Simulation summary

Task: estimate the PET-MAD-S 1.6 (machine-learned potential) result for the neutral silver self-interstitial (Ag(i)) in K2Ag2SeTe [P4mm] (24-atom host supercell, chemical potentials taken from the elemental phases).
Answer: ΔEf 1.07 eV

Task: estimate the DFT (LDA) result for a sheet of Zr2S2SeTe [Pm] (2 layers).
Answer: computed band-gap energy 0.00 eV

Q: What does LDA (VWN) give for a (001) film of Fe (about 9 Å thick)?
A: The net magnetic moment μ is 2.53 μB per atom.

Task: estimate the DFT-PBEsol result for the (110) surface plane of rock-salt chromium mononitride (film 7.2 angstroms in thickness) (remark: not the ground state; doubtful: the cells may be in different spin or electronic states, so their differences needn't come from the stated change).
Answer: work function 4.67 eV

Q: What does r2SCAN+rVV10 give for an atomically thin sheet of Bi2SSe2 [R-3m] (1 layer thick)?
A: The computed band-gap energy is 1.23 eV.

Task: estimate the AM05 result for SnCSi22 [Amm2].
Answer: excess enthalpy over a mechanical mixture of Pmm2 SnSi11 and Pmm2 CSi11 1.881 meV/atom

Q: What does DFT (r2SCAN) give for the (11-20) surface plane of GaAlAsBi [R3m] (film 12.6 angstroms in thickness)?
A: The EA is 4.07 eV.

Task: estimate the DFT (LDA) result for the (100) surface plane of InAl2AsSb2 [I-4m2] (film 8.6 angstroms in thickness).
Answer: computed band-gap energy 0.56 eV

Task: estimate the DFT-PBEsol result for the (110) surface plane of V2RuFe [P4/mmm] (film 8.3 angstroms in thickness).
Answer: nearest-neighbor distance averaged over all atoms 2.413 Å, film thickness (nucleus to nucleus) 6.270 Å and separation of the closest pair of atoms 2.260 Å

Task: estimate the PBE+D3(BJ) result for a neutral S vacancy (site 4 of 4) in W3MoS8 [Imm2] (24-atom cell).
Answer: computed max. energy gap near EF 0.217 eV and computed E_gap (HOMO-LUMO) 0.217 eV
In experiments on Mo0.25W0.75S2 (alloy, P63/mmc), the optical gap is 1.9 eV (1 layer, reflectance contrast at room temperature).

Q: What does HSE06@PBE give for the (11-20) surface plane of CuPt-type In0.5Al0.5P (film 6.0 angstroms in thickness)?
A: The EA is 4.66 eV.

Q: What does WC give for the (10-10) surface plane of manganese bismuth [P6_3/mmc] (film 3.7 angstroms in thickness)?
A: The electronic density of states near the Fermi level (within about 0.2 eV) is 0.473 states/eV per atom, the degree of spin polarisation around EF is -47.48 % and the maximum site-projected spin moment is 3.761 μ_B.

Task: estimate the RPBE result for zirconium monotelluride [P-6m2].
Answer: electronic density of states near the Fermi level (within about 0.4 eV) 0.295 states/eV per atom

Q: What does DFT (r2SCAN) give for orthorhombic NaH2N?
A: The ε(0) is 5.0.

Task: estimate the DFT-PBEsol result for a neutral Os vacancy in OsAl2 [I4/mmm] (under -1.6% of biaxial strain in the (001) plane, 27-atom cell, Os-rich) (remark: doubtful: it includes the strain energy of another functional's geometry).
Answer: ΔEf 2.67 eV

Q: What does DFT-PBE give for hafnium tetrachloride [P2/c] (remark: doubtful: it includes the strain energy of another functional's geometry)?
A: The E_f is -1.93 eV/atom.
As measured, it has a formation enthalpy of -237 kcal/mol (298 K).

Q: What does HSE06@PBE give for 2H-tin(IV) sulfide?
A: The computed band-gap energy is 2.02 eV.
Experiment gives SnS2 (P-3m1) a band gap of 2.3 eV (hexagonal).

Task: estimate the DFT-PBE result for ordered NiGe0.5Si0.5 [Pmc2_1].
Answer: volume per atom 13.0 Å3/atom

Q: What does PBE+D3(BJ) give for a neutral Mo interstitial in WMoS4 [P-6m2] (24-atom cell)?
A: The maximum host-atom displacement Δr_max is 0.962 Å.

Task: estimate the DFT (LDA) result for β-tin silicon.
Answer: electronic density of states near the Fermi level (within about 0.4 eV) 0.393 states/eV per atom

Q: What does DFT-PBE give for CoCu [P-6m2]?
A: The electronic density of states near the Fermi level (within about 0.2 eV) is 0.979 states/eV per atom, the mean magnitude of the group velocity on the Fermi surface is 3.223 10⁵ m/s, the degree of spin polarisation around EF is -66.10 % and the maximum site-projected spin moment is 1.613 μ_B.

Q: What does DFT (LDA) give for an atomically thin sheet of ZrSnS2Se2 [Pm] (1 layer thick) (remark: doubtful)?
A: The work function is 6.09 eV.

Q: What does r2SCAN+D3(BJ) give for an atomically thin sheet of 1T-hafnium disulphide [P-3m1] (3L)?
A: The electron band mass is 0.47 mₑ.

Q: What does WC give for the (110) surface of CaCrO4 [I41/amd] (5.2 Å film) (remark: doubtful)?
A: The ionization potential (IP) is 7.26 eV.